DFT results

Formula	Symmetry	System	Method	Remark	Result	expt.
MgCoO₂	P3m1, No. 156	-	PBEsol	-	largest spin moment on one atom 2.518 μB	-
TiVO₄	P2₁/m, No. 11	biaxially strained by -3% in the (100) plane	PBE	-	largest spin moment on one atom 0.934 μB	-
Li2Ni2TiO5	C2	-	r2SCAN	-	largest spin moment on one atom 1.630 μB	-
V₃Al₃B₅	P6₃/mmc, No. 194	-	PBE	-	largest spin moment on one atom 0.000 μB	-
spinel MnIn₂O₄	-	+1.5% biaxial strain in (001), no Poisson relaxation	PBE	-	largest spin moment on one atom 4.036 μB; energy relative to the unstrained cell 5.305 meV/atom; mean in-plane stress, positive in tension 4.064 GPa	-
Ta₇Fe₃B₈	P6/mmm, No. 191	-	PBE	-	largest spin moment on one atom 1.760 μB	-
MnZnS₂	Cm, No. 8	-	RPBE	-	largest spin moment on one atom 3.958 μB	-
BaTi3O6	P4/mmm	-	PBEsol	doubtful	largest spin moment on one atom 1.372 μB	-
Ti₃Rh₃Co₂	Pbam, No. 55	-	PBE	-	largest spin moment on one atom 0.000 μB	-
CuAlCr₄S₈	F4̄3m, No. 216	-	TASK	-	largest spin moment on one atom 3.068 μB	ordered moment 2.2 μB (for Cr, 2 K, powder neutron diffraction)
Mn2Bi2Rh2O9	Pbam	-	PBE+U	-	largest spin moment on one atom 4.340 μB	-
Ca5V4NiO15	P-3m1	-	PBE+U	-	largest spin moment on one atom 1.700 μB	-
EuTiO3	Pm-3m	-	PBEsol	-	largest spin moment on one atom 6.492 μB	-
Li₈NiO₅F	P6₃, No. 173	-	r2SCAN	-	largest spin moment on one atom 1.900 μB	-
Mn5SbO12	C2/m	+3.6% biaxial strain in the (001) plane	LDA+U	-	largest spin moment on one atom 3.491 μB	-
H₄CoO₂BrCl	Cm, No. 8	AFM stacking of FM (001) layers	PBE	-	largest spin moment on one atom 2.544 μB; energy relative to the ferromagnetic start 8.11 meV per Co atom	-
MnS₂	Pnnm, No. 58	biaxially strained by +1.5% in the (001) plane	PBE	-	largest spin moment on one atom 1.364 μB; energy relative to the unstrained cell 5.452 meV/atom; mean in-plane stress, positive in tension 4.142 GPa	unstrained MnS2 (Pa-3): ordered moment 5 μB (for Mn, 4.2 K)
AsFe₂SbO₆	R3m, No. 160	-	PBEsol	not the ground state	largest spin moment on one atom 3.658 μB	-
CoSO₄	Cmcm, No. 63	magnetic ordering: ferromagnetic	PBE+U	-	largest spin moment on one atom 2.597 μB	CoSO4 (CrVO4 type, Cmcm): ordered moment 3.3 μB (for Co)
CrMnO4	Cmmm	-	HSE06	-	largest spin moment on one atom 2.870 μB	-
Ca2SnVO6	P4/mmm	-	HSE06	doubtful	largest spin moment on one atom 0.771 μB	-
HfTiV₂O₈	Imm2, No. 44	+1.6% biaxial strain in (001), no Poisson relaxation	HSE06	-	largest spin moment on one atom 0.799 μB	-
NaCrO2	C2/m	-	optB86b-vdW	-	largest spin moment on one atom 2.749 μB	-
MnWO4	P2/c	spins ferromagnetic	TPSS	-	largest spin moment on one atom 3.992 μB	MnWO4 (P2/c): ordered moment 4.42 μB (for Mn)
SrCoF₄	I4/mcm, No. 140	-	r2SCAN	-	largest spin moment on one atom 2.760 μB	-
InScMn₂O₆	P3̄m1, No. 164	biaxially strained by -3.6% in the (0001) plane	PBEsol	-	largest spin moment on one atom 3.210 μB; energy relative to the unstrained cell 30.23 meV/atom; mean in-plane stress, positive in tension -12.20 GPa	-
Ge2TiSbTe5	P3m1	-3% uniaxial strain along [11-20], other dimensions held	rev-vdW-DF2	-	largest spin moment on one atom 0.777 μB; energy relative to the unstrained cell 7.186 meV/atom; uniaxial stress, positive in tension -2.702 GPa	-
Sr3SbFeO6	R-3c	-	r2SCAN	-	largest spin moment on one atom 3.530 μB	-
titanite-type MnSi₂O₅	-	AFM stacking of FM (001) layers	PBEsol+U	-	largest spin moment on one atom 4.636 μB	-
La₂FeScO₆	P4/mmm, No. 123	5 GPa	HSE06	doubtful	largest spin moment on one atom 2.573 μB	-
Ni₃ZnMn₄O₁₂	R3̄, No. 148	-	r2SCAN	-	largest spin moment on one atom 2.900 μB	-
CuFeV₄O₁₂	P1̄, No. 2	uniaxial strain ∥ [100]: +1%, transverse dimensions constant	LDA	-	largest spin moment on one atom 3.394 μB; energy relative to the unstrained cell 0.239 meV/atom; uniaxial stress, positive in tension 0.731 GPa	-